Simulation summary

r²SCAN predicts that Ag₂HgSiSe₃S [Cm] has a computed minimum direct energy gap of 0.62 eV.

HSE06 gives Cs2Ga2Sb2O7 [P-3m1] a computed minimum direct energy gap of 4.75 eV and a computed band gap with SOC of 4.65 eV.

HSE06 predicts that Zn2GeTe4 [I-4] has a computed minimum direct energy gap of 1.18 eV.

HSE06 gives KTa(PO4)2 [C2/m] a computed minimum direct energy gap of 5.10 eV.

r²SCAN gives Ba2B2O5 [P21/c] a computed minimum direct energy gap of 4.66 eV.

HSE06 gives In₃AlP₄ [I4̄2m] a computed minimum direct energy gap of 2.05 eV and a computed band gap with SOC of 2.01 eV. In the lab, In3AlP4 (alloy, P63mc) shows a band gap of 2.05 eV (nanostructure, 300 K, cathodoluminescence).

HSE06 gives ThTi2O6 [C2/m] a computed minimum direct energy gap of 4.94 eV and a computed band gap with SOC of 4.61 eV.

r²SCAN+U gives KTh₂V₃O₁₂ [C2/c] a computed minimum direct energy gap of 3.81 eV.

r²SCAN gives Ge₇Si₉ [P1] a computed minimum direct energy gap of 0.88 eV.

HSE06 gives MgZn₃Se₄ [I4̄2m] a computed minimum direct energy gap of 2.74 eV.

HSE06 predicts that RbLaI₄ [C2/c] has a computed minimum direct energy gap of 4.05 eV and a computed band gap with SOC of 3.75 eV.

HSE06 predicts that SbSiTe₃ [R3̄] has a computed minimum direct energy gap of 0.76 eV and a computed band gap with SOC of 0.49 eV. In experiments on SbSiTe3 (R-3), the band gap is 0.6 eV (powder, optical absorption edge).

HSE06 predicts that Ca₂Si₅N₈ [Cc] has a computed minimum direct energy gap of 4.89 eV, a mass per unit volume of 3.07 g/cm³ and an energy relative to the most stable decomposition products of -44 meV atom⁻¹.

HSE06 predicts that Ba₂Ag₂Te₃ [R3̄m] has a computed minimum direct energy gap of 2.12 eV and a computed band gap with SOC of 1.82 eV.

HSE06 predicts that SmSbO4 [P21/c] (remark: 4f levels left out) has a computed minimum direct energy gap of 4.23 eV and a computed band gap with SOC of 4.20 eV.

HSE06 predicts that Ca5Sn2As6 [Pbam] has a computed minimum direct energy gap of 0.90 eV.

HSE06 gives MgCd3Se4 [P-43m] a computed minimum direct energy gap of 2.04 eV and a computed band gap with SOC of 1.90 eV.

HSE06 predicts that BaMgF₄ [Cmcm] has a computed minimum direct energy gap of 9.44 eV. In experiments on BaMgF4 (Cmc21), the optical gap is 9.5 eV (absorption onset from transmission and excitation spectra).

HSE06 predicts that BiAsO4 [I41/a] has a computed minimum direct energy gap of 4.57 eV.

HSE06 predicts that Cu2HgIn2S5 [Cm] has a computed minimum direct energy gap of 0.75 eV and a computed band gap with SOC of 0.74 eV.

HSE06 predicts that BiAsS₃ [Pnma] has a computed minimum direct energy gap of 1.81 eV and a computed band gap with SOC of 1.30 eV.

HSE06 predicts that MgZr(SO4)3 [R-3] has a computed minimum direct energy gap of 6.09 eV.

PBE0 gives reidite (ZrSiO₄) a computed minimum direct energy gap of 6.92 eV, a mass per unit volume of 5.19 g/cm³ and an energy relative to the most stable decomposition products of 76 meV atom⁻¹. Experiment gives it a density of 5.16 g/cm³ (reidite, scheelite type).

HSE06 predicts that SrSn₂O₃ [Pcca] has a computed minimum direct energy gap of 3.25 eV and a computed band gap with SOC of 3.00 eV.